formula & space group & theory & remark & result & experiment \\
\hline
BeMoO4 & P3_121 & r2SCAN & - & computed minimum direct energy gap 4.55 eV & - \\
KBa3VSb4 & P-43n & HSE06 & - & computed minimum direct energy gap 1.10 eV & - \\
PbSnO2 & P4mm & r2SCAN & - & computed minimum direct energy gap 2.35 eV & - \\
BeFeSiO4 & R3 & r2SCAN+U & - & computed minimum direct energy gap 3.16 eV & - \\
La3Ag3Bi4 & I-43d & HSE06 & - & computed minimum direct energy gap 0.93 eV & - \\
Fe3RuO6 & R3 & HSE06 & - & computed minimum direct energy gap 1.58 eV & - \\
YInS2 & R-3m & HSE06 & - & computed minimum direct energy gap 2.79 eV; D_calc 4.31 g/cm^3; decomposition energy ΔEd (compound minus competing phases) 63 meV per atom & - \\
orthorhombic perovskite PrRhO3 & - & HSE06 & 4f levels left out & computed minimum direct energy gap 2.21 eV & - \\
Zn3MnO4 & Pmn21 & r2SCAN+U & - & computed minimum direct energy gap 0.55 eV & - \\
BaAgTeF & P4/nmm & r2SCAN & - & computed minimum direct energy gap 2.07 eV & - \\
As2O2S & P1 & HSE06 & - & computed minimum direct energy gap 3.50 eV & - \\
InPF6 & R-3 & r2SCAN & - & computed minimum direct energy gap 5.23 eV & - \\
Zn3BeS4 & P-4m2 & HSE06 & - & computed minimum direct energy gap 3.88 eV & - \\
K3BiTe3 & P2_13 & HSE06 & - & computed minimum direct energy gap 2.20 eV; computed fundamental gap including spin–orbit effects 1.72 eV & - \\
LiBiS2 & P3m1 & HSE06 & - & computed minimum direct energy gap 2.41 eV; computed fundamental gap including spin–orbit effects 1.55 eV & - \\
kesterite Cu2ZnGeS4 & I-4 & HSE06 & - & computed minimum direct energy gap 2.00 eV; computed fundamental gap including spin–orbit effects 2.00 eV; D_calc 4.31 g/cm^3; decomposition energy ΔEd (compound minus competing phases) -19 meV per atom & band gap 2.25 eV (single crystal, spectroscopic ellipsometry at room temperature); Cu2ZnGeS4 (orthorhombic, Pmn21): density 4.35 g/cm³ \\